* layered perovskite distrontium titanate, at 5 GPa: rigid-ion Morse (force field) (remark: without LO-TO splitting) maximum zone-center phonon frequency (no LO-TO splitting) 738 cm⁻¹ [lab value: Sr2TiO4 (I4/mmm) at ambient pressure: highest zone-centre phonon = 578 cm⁻¹ (powder, Raman)]
* Ge5C3 (space group Pm): DFT (PBE) N(E) within ~0.2 eV of E_F 0.107 states/eV per atom
* VCu4In (space group P63mc, No. 186): DFT (PBE) a 4.949 Å, cell parameter along the c axis 8.018 Å
* InLiO (space group P4/mmm), +4.5% biaxial strain in the (110) plane: rSCAN average volume per atom 14 A^3/atom
* platinum (space group Fm-3m, No. 225): EAM (force field) Hill-averaged shear modulus G_H 62.16 GPa, Hill Young's modulus E_H 173.7 GPa, single-crystal elastic constant C11 341.9 GPa, single-crystal elastic constant C12 250.1 GPa, single-crystal elastic constant C44 76.14 GPa, Poisson's ratio (Voigt–Reuss–Hill average) 0.397 [lab value: shear modulus = 60.8 GPa (293 K), Young's modulus = 168 GPa (293 K), C11 = 346.7 GPa (fcc, 298 K), C12 = 250.7 GPa (fcc, 298 K), C44 = 76 GPa (fcc), Poisson's ratio = 0.39 (298 K)]
* HfPtSi (space group Pnma, No. 62), -3% uniaxial strain along [001]: DFT (PBEsol) computed band gap 0.0 eV
* HfNbN2 (space group P3m1, No. 156): MACE-MPA-0 (machine-learned potential) (remark: doubtful: it relaxed to a cell whose proportions differ from the given one's by over 8%) Hill-averaged shear modulus G_H 38.63 GPa, Hill Young's modulus E_H 109.0 GPa, single-crystal elastic constant C11 269.9 GPa, single-crystal elastic constant C12 178.0 GPa, single-crystal elastic constant C13 184.2 GPa, single-crystal elastic constant C33 213.5 GPa
* La2NiSiO6 (space group P4/mmm, No. 123), at 9 GPa: MACE-MPA-0 (machine-learned potential) (remark: not the ground state) average volume per atom 11 A^3/atom
* NaY2CuS4 (space group Cmcm), +1.5% uniaxial strain along [001]: MACE-MPA-0+D3(BJ) (machine-learned potential) elastic strain energy 1.290 meV per atom, uniaxial stress (tension positive) 1.316 GPa
* ordered LiTa0.5Nb0.5O3 (space group R3, No. 146): GW (G₀W₀@PBE) computed direct gap E_g,dir 5.079 eV
* rutile vanadium(IV) oxide, spins ferromagnetic: DFT (PBEsol) E_form -2.5 eV atom⁻¹ [lab value: VO2 (tetragonal, P42/mnm): formation enthalpy = -713 kJ/mol]
* ordered In0.75Ga0.25S (space group P3m1, No. 156): PBE+D3(BJ) E_form -0.6 eV atom⁻¹
* NaCr3O2F6 (space group P21/c): PBE+U a 5.667 Å, unit-cell parameter b 4.794 Å, cell parameter along the c axis 10.46 Å, lattice angle β of the conventional cell 97.40 °
* Ge2MoCrTe6, sheet: DFT (PBEsol) work function 4.9 eV
* AlBN2 (space group P3m1, No. 156): PBEsol+D3(BJ) average volume per atom 8 A^3/atom
* Li2MgNb2O7 (space group I4/mmm, No. 139): DFT (PBE) (remark: doubtful) hole effective mass m_h* harmonically averaged over directions 2.086 m_0